Computed values

Crystal & Symmetry & Case & Theory & Remark & Result & experiment \\
\hline
NaSbSeTe & R3m, #160 & - & PBEsol & without LO-TO splitting & top optical phonon 178 cm-1 & - \\
IrPd2NiGe2 & P-4m2 & (001) surface, 12.9 Å film & PBEsol & - & calculated band gap 0.00 eV & - \\
FeB-type TiSi & Pnma & - & LDA & - & density of states at the Fermi level 0.263 states/eV per atom & - \\
(1 1 0)-oriented bcc radium surface & - & 7.2 Å thin film & r2SCAN & - & surface energy 0.27 J/m2 & - \\
(1 1 0)-oriented zincblende aluminum arsenide surface & F-43m, #216 & 14.1 Å thin film & PBEsol & - & electron affinity 4.61 eV & AlAs (F-43m): electron affinity = 3.5 eV (300 K) \\
(1 0 0)-oriented GaAl surface & C2/m, #12 & 18.9 Å thin film & LDA & - & work function 4.32 eV & - \\
In$_{2}$SbBi & - & nanosheet & PBEsol & - & work function 4.62 eV & - \\
(0 1 0)-oriented Ga$_{4}$As$_{3}$Sb surface & Cm, #8 & 10.2 Å thin film & vdW-DF-cx & - & electron affinity 3.77 eV & - \\
ZnCdO$_{2}$ & P-4m2, #115 & - & PBE & - & bulk modulus 109 GPa & - \\
TaWGe$_{2}$Si$_{2}$ & Amm2, #38 & $\mathrm{Ga_{Ge}}$ (next to 5 Si, 2 Ta and 3 W), substitution level 1/12 & PBEsol & - & lattice constant a 4.645 Å; lattice constant b 4.645 Å; lattice constant c 8.162 Å; mean distance from the doped site to its 10 nearest neighbours 2.703 Å; change in volume per atom 0.103 % & - \\
CoAg & P-6m2 & (11-20) surface, 5.4 Å film & RPBE & - & net moment 0.88 μB/atom & - \\
PtNiGeSi & - & (010) film, about 12 Å thick, with Ir for the outermost Pt & WC & doubtful & density of states at the Fermi level 0.341 states/eV per atom & - \\
WO3 & P4/nmm & - & PBE & doubtful & bulk modulus 141 GPa & WO3 (P21/c): bulk modulus = 27 GPa \\
Sn$_{4}$PbGe$_{3}$Se$_{8}$ & - & nanosheet & PBE & doubtful & ionization energy 4.54 eV & - \\
In$_{2}$GaSe$_{3}$ & P1, #1 & $\mathrm{Sn_{Ga}}$ (site 2 of 2), substitution level 1/6 & MACE-MPA-0+D3(BJ) (machine-learned potential) & - & substitution energy 0.43 eV & - \\
Ge$_{2}$Sb$_{2}$Se$_{5}$ & P-3m1, #164 & nanosheet, 1-layer & LDA & - & cleavage energy 0.27 J/m2 & - \\
GeSi$_{2}$C$_{2}$Sn & P3m1, #156 & $\mathrm{As_{Sn}}$ (site 1 of 2), 25% As-doped & PBEsol & - & lattice constant a 3.491 Å; lattice constant c 17.36 Å; mean distance from the doped site to its 4 nearest neighbours 2.046 Å; change in volume per atom -1.405 % & - \\
2H-tungsten diselenide & - & neutral $\mathrm{V_{W}}$, simulation box of 24 atoms & rev-vdW-DF2 & doubtful: the moment doesn't fit the electron count, so bands are partly filled on this k-mesh & calculated gap between filled and empty levels 0.000 eV & - \\
AgCuNi4Te8 & F-43m & - & PBE & - & calculated band gap 0.00 eV & - \\
Ti$_{3}$Co$_{3}$SiGe$_{2}$ & P-6, #174 & - & LDA & - & energy of formation -0.76 eV/atom & - \\
zircon (ZrSiO$_{4}$) & - & - & PBE & doubtful: it includes the strain energy of another functional's geometry & energy of formation -3.09 eV/atom & formation enthalpy = -2024 kJ/mol (298 K, NIST-JANAF thermochemical tables) \\
InGaS$_{2}$ & - & neutral $\mathrm{V_{S}}$ (next to 3 In) in a sheet, vs. pure elements, 36 atoms/cell & r2SCAN & - & defect formation energy 2.09 eV & - \\
B$_{4}$P$_{3}$N & - & nanosheet & GFN1-xTB (tight binding) & doubtful: the cell and its end members may not have kept one structure & energy of mixing from BN and BP as such sheets 232.7 meV/atom & - \\
In$_{2}$Ga$_{6}$Te$_{2}$SbSe$_{5}$ & Cm, #8 & well-separated dopants & LDA & doubtful: it includes the strain energy of another functional's geometry & interaction energy of the pair (negative for attraction) 0.458 eV & - \\